First-principles data

orthorhombic HfZrNb<sub>2</sub>O<sub>8</sub> [C222] / r2SCAN / volume: 14 Å³/atom
orthorhombic TmV<sub>2</sub>Sn<sub>2</sub> [Pbcm] / PBE / volume: 21 Å³/atom
orthorhombic Sn<sub>3</sub>Ge<sub>2</sub>C [Imm2] / PBEsol / volume: 24 Å³/atom
hexagonal Nb<sub>2</sub>FeCo<sub>3</sub> [P6<sub>3</sub>/mmc] / PBEsol / volume: 12 Å³/atom
ilmenite-type MnTiO<sub>3</sub> / rigid-ion Morse (force field) / volume: 11 Å³/atom; vs experiment: volume 10.89 Å³/atom (diffraction)
t-ZrO<sub>2</sub> / PBE / volume: 12 Å³/atom; vs experiment: volume 11.13 Å³/atom (diffraction)
rhombohedral B<sub>5</sub>N<sub>3</sub>P<sub>2</sub> [R3m] / GFN1-xTB (tight binding) / volume: 8 Å³/atom
cubic NaLaFeTaO<sub>6</sub> [F-43m], external pressure of 6 GPa / PBEsol (remark: doubtful) / volume: 11 Å³/atom
trigonal Hf5MoCN5 [P3m1], 8 GPa / r2SCAN / volume: 11 Å³/atom
monoclinic AgAlV<sub>3</sub>O<sub>8</sub> [Cm] / PBE+U / volume: 11 Å³/atom
BiCl3 [Pm-3m] / PBE / volume: 40 Å³/atom; vs experiment: BiCl3 (Pna21): volume 27.58 Å³/atom (diffraction)
LiVS2 [P-3m1] / SevenNet-l3i5 (machine-learned potential) / volume: 15 Å³/atom; vs experiment: volume 15.19 Å³/atom (diffraction)